Calculated properties

| Compound | Space group | Case | measured | Theory | Remark | Result |
|---|---|---|---|---|---|---|
| monoclinic cuprous ferrite (CuFeO2) | C2/m, No. 12 | (001) plane strained biaxially by +2.4% | unstrained CuFeO2 (C2/m): ordered moment 4.17 μB (for Fe, 4 K, neutron powder diffraction) | HSEsol | - | max. atomic spin moment m_s 4.187 μB |
| rhombohedral BiY2FeO6 | R3, No. 146 | - | - | PBEsol+U | not the ground state | max. atomic spin moment m_s 4.109 μB |
| KMnF3 | I4/mcm | - | KMnF3 (Pnma): ordered moment 4.8 μB (for Mn, give or take 0.2, at 10 K, by neutron diffraction, on a powder) | PBEsol | not the ground state | max. atomic spin moment m_s 4.563 μB; magnetocrystalline anisotropy energy (positive for an easy axis) 0.000 meV per atom; uniaxial magnetocrystalline anisotropy constant K_u (positive for easy axis) -0.004 MJ/m³; orbital moment of the most magnetic element 0.000 μB |
| rhombohedral ZnMoF6 | R-3, No. 148 | - | - | r2SCAN | - | max. atomic spin moment m_s 1.714 μB; median optical excitation energy 9.846 eV |
| orthorhombic Ga2CrTeO8 | Cmmm, No. 65 | - | - | r2SCAN | - | max. atomic spin moment m_s 2.121 μB |
| orthorhombic Sr2CuF6 | Cmce, No. 64 | - | - | LDA+U | - | max. atomic spin moment m_s 0.746 μB |
| cubic potassium manganese chloride | - | (111) plane strained biaxially by -3% | unstrained KMnCl3 (β, Pnma): ordered moment 3.78 μB (for Mn, spiral magnetic structure) | PBEsol+SOC | - | max. atomic spin moment m_s 4.303 μB; maximum on-site orbital magnetic moment (absolute value) 0.004 μB |
| hexagonal NaFeH3 | P6_3/mmc, No. 194 | up-up-down-down spin configuration | - | r2SCAN | doubtful: the result may have an error that comes from the set-up or the analysis | max. atomic spin moment m_s 1.621 μB |
| tetragonal Hf3MnPd12 | P4/mmm, No. 123 | applied [001]–[110] shear of +4.5% | - | HSE06 | doubtful: the result may have an error that comes from the set-up or the analysis | max. atomic spin moment m_s 4.556 μB |
| monoclinic NaCrHfTe4 | Cm, No. 8 | antiferromagnetic order between adjacent (010) planes | - | PBEsol | - | max. atomic spin moment m_s 2.990 μB; energy relative to the FM-initialized state -0.77 meV per Cr atom |
| trigonal vanadium diselenide (VSe2) | P-3m1, No. 164 | antiferromagnetic order between adjacent (10-11) planes | - | HSE06+D3(BJ) | - | max. atomic spin moment m_s 0.002 μB |
| tetragonal Fe6PtPdNi2 | P4mm, No. 99 | (001) plane strained biaxially by -3% | - | HISS | - | max. atomic spin moment m_s 3.346 μB |